According to AM05, HfNbCu (space group #129) has an average volume per atom of 16.6 Å³ per atom.
According to DFT-PBEsol, Nb3Te4 (space group #176) has an average volume per atom of 25.3 Å³ per atom. Measurements on it find a volume of 25.69 Å³/atom (diffraction).
According to PET-OMAD-S (machine-learned potential), ScNiSn (space group #216) has an average volume per atom of 18.8 Å³ per atom. Measurements on ScNiSn (Pnma) find a volume of 18.03 Å³/atom (diffraction).
According to DFT-PBEsol, InAl2B2N5 (space group #44) (-3% [001] uniaxial strain) has an average volume per atom of 9.1 Å³ per atom.